fluorite-type CoSi2 (space group Fm-3m), at 12 GPa
functional: DFT-r2SCAN
min. optical phonon freq. at Γ (imag. as negative): 377.5 cm⁻¹

Bi3As3Te4Se2 (space group P3m1)
functional: optB88-vdW
remark: doubtful: it includes the strain energy of another functional's geometry
E_form: -0.07 eV atom⁻¹

SnSi7 (space group R3m, #160), in the unit cell of GeSi7
functional: DFT-PBEsol
average nearest-neighbor distance ⟨dNN⟩: 2.328 Å
mean distance between the tin site and the 4 closest atoms: 2.480 Å

NbZrF6 (space group Fm-3m, #225)
functional: PET-OMat-S (machine-learned potential)
atomic volume: 19.2 Å^3/atom

B4 magnesium selenide
functional: DFT-HSE06
theoretical band gap: 3.53 eV
expt.: MgSe (zinc blende, F-43m): band gap = 4.05 eV (300 K)

NiMnF4 (space group Cmmm, #65)
functional: DFT-PBEsol
min. optical phonon freq. at Γ (imag. as negative): 65.73 cm⁻¹

Zn3CdSe2Te2 (space group Pm, #6), biaxially strained by -2.4% in the (001) plane
functional: DFT-PBEsol
remark: doubtful
hole conductivity effective mass (directional harmonic mean): 0.471 m_0

Ni2Co2RuSi10 (space group I4mm, #107), at p = 4 GPa
functional: DFT-PBEsol
lattice parameter along the a axis: 3.756 Å
unit-cell edge length c: 27.27 Å
crystal density: 5.329 g/cm^3
average nearest-neighbor distance ⟨dNN⟩: 2.294 Å
smallest first-neighbour distance of silicon: 2.260 Å
distance from Si to its farthest first-shell neighbor: 2.686 Å

SnZrHf2O8 (space group Amm2, #38)
functional: DFT (LDA)
remark: doubtful
hole conductivity effective mass (directional harmonic mean): 1.521 m_0

Hg2SSe (space group P63mc, #186)
functional: DFT-PBEsol
min. optical phonon freq. at Γ (imag. as negative): 18.49 cm⁻¹

D022 Ga3Nb, at p = 15 GPa
functional: MACE-MPA-0 (machine-learned potential)
atomic volume: 14.5 Å^3/atom
expt.: Ga3Nb (I4/mmm) at ambient pressure: volume = 15.69 Å³/atom (diffraction)

Fe3Pt4Ni5 (space group Pmmm)
functional: DFT-r2SCAN
theoretical band gap: 0.00 eV

zincblende beryllium telluride
functional: GFN1-xTB (tight binding)
atomic volume: 21.4 Å^3/atom

TiZrHf2S8 (space group Pmm2, #25), at p = 4.5 GPa
functional: HSE03
theoretical band gap: 1.03 eV

ZrNbMoN3 (space group P21/m)
functional: MACE-MPA-0 (machine-learned potential)
remark: doubtful: it relaxed to a cell whose proportions differ from the given one's by over 8%
min. optical phonon freq. at Γ (imag. as negative): 19.91 cm⁻¹

Mo2W2Se3Te5 (space group Pm, #6), biaxially strained by -0.75% in the (001) plane
functional: optB88-vdW
density of states within about 0.4 eV of the Fermi energy: 0.293 states/eV per atom